Simulation summary

Measurements on SnSe (orthorhombic (GeS-type, Pnma)) find an ionisation energy of 4.92 eV ((100) face, XPS secondary cut-off). A freestanding sheet of alpha-SnSe (space group Pnma, orthorhombic) (3 layers thick) was studied in rev-vdW-DF2, where its ionization potential (IP) equals 4.53 eV.

Within DFT (PBE), TiGa3O6 (space group R3) is found to have a total magnetic moment per atom of 0.09 Bohr magnetons per atom.